Computed values

At the LAK level, rhombohedral Al4 Co1 in R$\bar{3}$m shows a calculated energy gap of 0.00 eV.
At the r2SCAN level, β-Ge3N4 in P63/m (remark: doubtful: it includes the strain energy of another functional's geometry) shows a formation energy of -0.17 eV per atom. In experiments on Ge3N4 (phase not stated), the formation enthalpy is -65.3 kJ/mol (298 K).
According to revPBE, ZrMoS4 in P2/m (remark: doubtful: it includes the strain energy of another functional's geometry) has a formation energy of -0.88 eV per atom.
According to PBEsol, hexagonal Hf1 N2 Zr1 in P$\bar{6}$m2 has a lattice parameter a of 3.142 Å, a c-axis lattice parameter of 5.413 Å, a crystallographic density D$_{x}$ of 10.69 g cm⁻³, a nearest-neighbor distance averaged over all atoms of 2.256 Å, a d$_{min}$(Zr–first shell) of 2.276 Å and a maximum distance from Zr to its first-shell neighbors of 2.276 Å.
At the PBE level, orthorhombic S3 Se1 Sn2 in Ima2 ((001)-plane biaxial strain: +0.5%) shows an elastic strain energy of 0.190 meV/atom and an average in-plane stress (tensile positive) of 0.396 GPa.
At the MACE-MPA-0+D3(BJ) (machine-learned potential) level, In3GaP4 in P-4m2 (-1.6% biaxial strain in the (001) plane) (remark: without LO-TO splitting) shows a highest-frequency Γ mode without LO–TO splitting of 356 cm-1.
At the PBEsol level, cubic Ag1 Cl6 Ga1 K2 in Fm$\bar{3}$m ((111)-plane biaxial strain: -1%) shows an elastic strain energy of 0.935 meV/atom and an average in-plane stress (tensile positive) of -0.404 GPa.
According to PBE, AuZn2Sn2 in Ccc2 (+1.5% uniaxial strain along [010], other dimensions held) has a nearest-neighbor distance averaged over all atoms of 2.759 Å, a d$_{min}$(Au–first shell) of 2.721 Å and a maximum distance from Au to its first-shell neighbors of 2.896 Å.
According to r2SCAN, C15 ThIr$_{2}$ has a volume per atom of 18.8 Å3/atom. In experiments on ThIr2 (Fd-3m), the volume is 18.73 Å³/atom (diffraction).
At the PBE level, Heusler MnCo$_{2}$Ge shows a formation energy of -0.26 eV per atom. In the lab, MnCo2Ge (Fm-3m) shows a formation enthalpy of -126.4 kJ/mol (powder, 298 K, high-temperature direct synthesis calorimetry).
According to PET-MAD-S 1.6 (machine-learned potential), 14H-SiC in P3m1 has a volume per atom of 10.4 Å3/atom. As measured, it has a volume of 10.35 Å³/atom (diffraction).
At the TASK level, orthorhombic Al1 Ga2 In2 N5 in C222$_{1}$ shows a hole effective mass (harmonic mean over directions) of 0.393 m_0.
At the PBEsol level, tetragonal Ba2 O6 Ti1 Zr1 in P4/mmm (-1.5% strain applied along the [110] axis) (remark: doubtful) shows a hole effective mass (harmonic mean over directions) of 1.243 m_0.
At the PBEsol level, monoclinic Nb2 S8 Ti1 V1 in Cm ((001)-plane biaxial strain: +3%) shows a lattice parameter a of 14.73 Å, a b-axis length of 4.943 Å, a c-axis lattice parameter of 7.545 Å, a crystallographic density D$_{x}$ of 3.463 g cm⁻³, a nearest-neighbor distance averaged over all atoms of 2.331 Å and a d$_{min}$(Ti–first shell) of 2.269 Å.
According to HSE06@PBE, a sheet of SnSSe (+1.2% biaxial strain in its plane) (remark: doubtful) has an EA of 4.86 eV.
According to r2SCAN, Sr3Hf2SnO9 in P4/mmm has a volume per atom of 13.7 Å3/atom.
At the PBE0@PBE level, cubic perovskite KMgF$_{3}$ ((001)-plane biaxial strain: +1.2%) shows a calculated minimum direct band gap of 10.13 eV.
According to LDA, hexagonal Mo1 S1 Se1 in P6$_{3}$mc has a softest optical mode frequency at q = 0 (negative if unstable) of 31.84 cm-1.
According to PBEsol, orthorhombic B8 Re3 W1 in Imm2 ((001)-plane biaxial strain: -1.2%) has a lattice parameter a of 2.856 Å, a b-axis length of 14.87 Å, a c-axis lattice parameter of 5.045 Å, a crystallographic density D$_{x}$ of 12.85 g cm⁻³, a nearest-neighbor distance averaged over all atoms of 1.932 Å and a d$_{min}$(Re–first shell) of 2.188 Å.
According to PBEsol, rhombohedral Bi1 Ga1 Mn2 Pt2 in R3m (non-spin-polarized) has a volume per atom of 18.0 Å3/atom.
According to PET-MAD-S 1.6 (machine-learned potential), Au2Pb in Fd-3m has a volume per atom of 21.8 Å3/atom. Experimentally, Au2Pb (Fd-3m) has a volume of 20.75 Å³/atom (diffraction).
At the PBE level, a two-dimensional crystal of Se2 Te2 Ti1 Zr1 (keeping the HfZrSe$_{2}$Te$_{2}$ lattice) shows a calculated energy gap of 0.00 eV.
According to PBEsol, tetragonal C1 Hf2 N1 in P4/mmm ((001)-plane biaxial strain: -1.6%) has a strain perpendicular to the (001) plane of 0.602 %.
At the PBEsol level, tetragonal Cr2 O4 Zn1 in I4$_{1}$/amd ((001)-plane biaxial strain: +1.5%) shows a magnetic moment per atom of 0.00 μ_B/atom.
According to PBE, a two-dimensional crystal of Bi1 Sb1 Te3 has an EA of 4.29 eV.
At the PBEsol level, BaPbTi2O6 in Pmm2 (+2% uniaxial strain along [001]) shows an elastic strain energy of 0.625 meV/atom and a uniaxial tensile stress (negative in compression) of 0.842 GPa.
At the HSE06 level, a sheet of CdCl2 (+1% uniaxial strain in its plane, at right angles to a shortest lattice vector) shows an E$_{vac}$ − E$_{VBM}$ of 8.83 eV.
According to PBE, trigonal Ga1 Ge2 Sb1 Te5 in P3m1 ((0001) in-plane biaxial strain of +1.6%, no out-of-plane cell relaxation) has an electronic density of states near the Fermi level (within about 0.2 eV) of 0.259 states/eV per atom.
According to EAM (force field), orthorhombic Al1 Cu2 Ti3 in Pmmn (+0.8% strain applied along the [010] axis) (remark: doubtful: it relaxed to a cell whose proportions differ from the given one's by over 8%) has a volume per atom of 15.6 Å3/atom.
According to PET-OMAD-S (machine-learned potential), hexagonal Ga1 Mg6 Sb1 in P$\bar{6}$m2 has a bulk modulus B$_{0}$ of 41 GPa.
At the rev-vdW-DF2 level, rhombohedral Cr1 Si1 Te3 in R$\bar{3}$ shows a calculated energy gap of 0.40 eV. In the lab, Cr1 Si1 Te3 (R-3) shows a band gap of 0.4 eV (layered rhombohedral R-3, single crystal, 300 K, UV-visible absorption).
At the PBEsol level, C3Si2 in R3m shows a softest optical mode frequency at q = 0 (negative if unstable) of 139.1 cm-1.